DFT results

Compound & Symmetry & Case & experiment & Method & Remark & Result \\
\hline
W3VS7Se & P3m1, #156 & (0001) biaxial strain, ε = +1.2% & - & DFT (LDA) & - & near-Fermi-level density of states (DOS, window half-width ≈ 0.4 eV) 0.201 states/eV per atom; near-EF spin polarization -12.52 %; maximum site-projected spin moment 0.478 μ_B \\
LiTiO2 & P4/mmm, #123 & - & - & vdW-DF & - & Debye temperature from elastic constants 842.7 K \\
Pb2ZrTiO6 & P4/mmm & - & - & DFT-PBEsol & - & mean atomic volume 13 Å³ per atom \\
Zn4SSeTe2 & P3m1 & - & - & DFT-PBEsol & - & formation enthalpy -0.5 eV atom⁻¹ \\
CuO & P4_2/mmc, #131 & - & - & rSCAN & - & near-Fermi-level density of states (DOS, window half-width ≈ 0.2 eV) 0.534 states/eV per atom; average Fermi velocity 3.096 10⁵ m/s \\
M'-YTaO4 & P2/c & +0.5% biaxial strain in the (100) plane & YTaO4 (P2/c): optical gap 5.1 eV (at an unstated temperature, from absorption and luminescence, on a powder) & HSE06@PBE & - & calculated energy band gap 5.9 eV \\
SnSi2 & Fm-3m & - & - & DFT-PBEsol & - & near-Fermi-level density of states (DOS, window half-width ≈ 0.2 eV) 0.613 states/eV per atom; average Fermi velocity 10.52 10⁵ m/s \\
HfTi3O8 & C2/m, #12 & [001] axis strained uniaxially by -1.5% & - & GFN1-xTB (tight binding) & doubtful & electron band mass 1.30 m_e \\
half-Heusler YNiBi & - & - & - & DFT-PBE & - & bulk modulus B0 80 GPa \\
RuCuAl4 & P4/mmm, #123 & - & - & MACE-MPA-0 (machine-learned potential) & - & formation enthalpy -0.3 eV atom⁻¹ \\
AuCu3Sn4 & C2/m, #12 & (001) biaxial strain, ε = -0.8% & - & DFT-PBEsol & - & mean atomic volume 19 Å³ per atom \\
Pb3STe2 & I4/mmm, #139 & ordered I4mm structure & - & r²SCAN+rVV10 & doubtful: it includes the strain energy of another functional's geometry & configurational energy (I4/mmm ordering taken as zero) 0.013 meV per atom \\